Simulation summary

Formula  Space group  System  Theory  Remark  Result  experiment
Fe2Sb3  R-3c, no. 167  (10-11)-oriented surface, 7.8-Å-thick slab  DFT-PBEsol  -  near-Fermi-level density of states (DOS, window half-width ≈ 0.2 eV) 0.947 states/eV per atom; spin polarization ratio near the Fermi energy -32.75 %; largest single-site spin moment (m_max) 2.236 μB  -
Cu3In2GaSe6  C2, no. 5  -  DFT (LDA)  doubtful: it includes the strain energy of another functional's geometry  enthalpy of formation -0.41 eV atom⁻¹  -
Cs2Zn3S4  Ibam, no. 72  neutral vacancy on the Cs sublattice, 36-atom supercell, referenced to the pure elements  DFT-PBEsol  -  E_f 3.36 eV  -
Pt2Sn3  P63/mmc  Ag substituting for Pt, 8.33% Ag  DFT-r2SCAN  -  near-Fermi-level density of states (DOS, window half-width ≈ 0.4 eV) 0.297 states/eV per atom  -
Sr2V2O7  C2/m, no. 12  (110)-oriented surface, 5.9-Å-thick slab  DFT-HSE06  -  calculated E_g 4.98 eV  bulk Sr2V2O7 (P-1): band gap = 2.97 eV (powder, UV-visible absorption edge)
Ag2CuTiS4  I-42m, no. 121  substitutional vanadium impurity at the Ti site, on 1 of 4 sublattice sites  DFT-r2SCAN  -  length of lattice vector a 5.422 Å; lattice parameter c 11.43 Å; average nearest-neighbor distance at the 4-coordinate dopant site 2.180 Å; change in cell volume per atom -0.721 %  -
Ti4Ru  R-3m, no. 166  (10-10)-oriented surface, 5.1-Å-thick slab  DFT-HSE06  -  near-Fermi-level density of states (DOS, window half-width ≈ 0.2 eV) 0.654 states/eV per atom  -
CoPt2Ni2Si4  -  (11-20) film, about 8 Å thick  DFT-r2SCAN  -  WF 4.97 eV  -
Y4Sc3InN8  R3m, no. 160  neutral vacancy on the Y sublattice (site 4 of 4), supercell size: 48 atoms  r²SCAN+rVV10  doubtful: the moment doesn't fit the electron count, so bands are partly filled on this k-mesh  total magnetization of the cell 2.125 μB; largest single-site spin moment (m_max) 0.355 μB  -
Ca6LaTe8  I4/mmm, no. 139  -  TM  -  near-Fermi-level density of states (DOS, window half-width ≈ 0.4 eV) 0.398 states/eV per atom  -
HfZrCN  P3m1, no. 156  neutral vacancy on the Hf sublattice (next to 3 C and 3 N), supercell size: 32 atoms  OFR2  -  near-Fermi-level density of states (DOS, window half-width ≈ 0.4 eV) 0.318 states/eV per atom  -
IrPt3  P4/nmm, no. 129  (100)-oriented surface, 6.9-Å-thick slab  HSEsol  -  calculated E_g 0.00 eV  -